TmCuW2O8 (P2/c): calculated and measured properties

Volume. In the lab it is 12.11 Å³/atom (diffraction). Calculations give 12.18 Å³/atom with HSE06 hybrid DFT and 11.93 Å³/atom with r2SCAN meta-GGA.